1. TiCoTa in P3m1: EAM (force field) (remark: without LO-TO splitting) highest zone-center phonon frequency 260 cm-1
2. Nb$_2$TaC$_3$ in I4/mmm: PBE (remark: doubtful: it includes the strain energy of another functional's geometry) formation energy -0.66 eV/atom
3. AlYO$_3$ in R-3c, R-3c symmetry prior to optimization: optB88-vdW volume 10.2 Å³/atom; vs expt.: AlYO3 (P63/mmc): volume 12.34 Å³/atom (diffraction)
4. SrCaRuO4 in I4mm: r2SCAN density of states within about 0.2 eV of the Fermi level 0.447 states/eV per atom
5. NbVS$_2$Se$_2$ in P3m1: PBE+D3(BJ) formation energy -0.92 eV/atom
6. Ni2Cu2N in P4/mmm: SevenNet-l3i5 (machine-learned potential) volume 10.9 Å³/atom
7. Ru$_3$Ta in P6$_3$/mmc: SCAN density of states within about 0.2 eV of the Fermi level 1.244 states/eV per atom
8. WTiO$_5$ in I4mm: PBE formation energy -2.42 eV/atom
9. MgBr2, sheet: HSE06@PBE calculated smallest direct gap 5.703 eV
10. TiSi in Cmmm, +2.25% biaxial strain in the (001) plane: PBE volume 14.9 Å³/atom
11. H$_2$NbBiO$_6$ in R-3: PBEsol (remark: doubtful: it includes the strain energy of another functional's geometry) formation energy -1.38 eV/atom
12. W$_3$NbS$_7$Se in Pm, uniaxially strained by +1.5% along [010]: PBE+D3(BJ) energy relative to the unstrained cell 2.494 meV/atom, uniaxial stress, positive in tension 3.005 GPa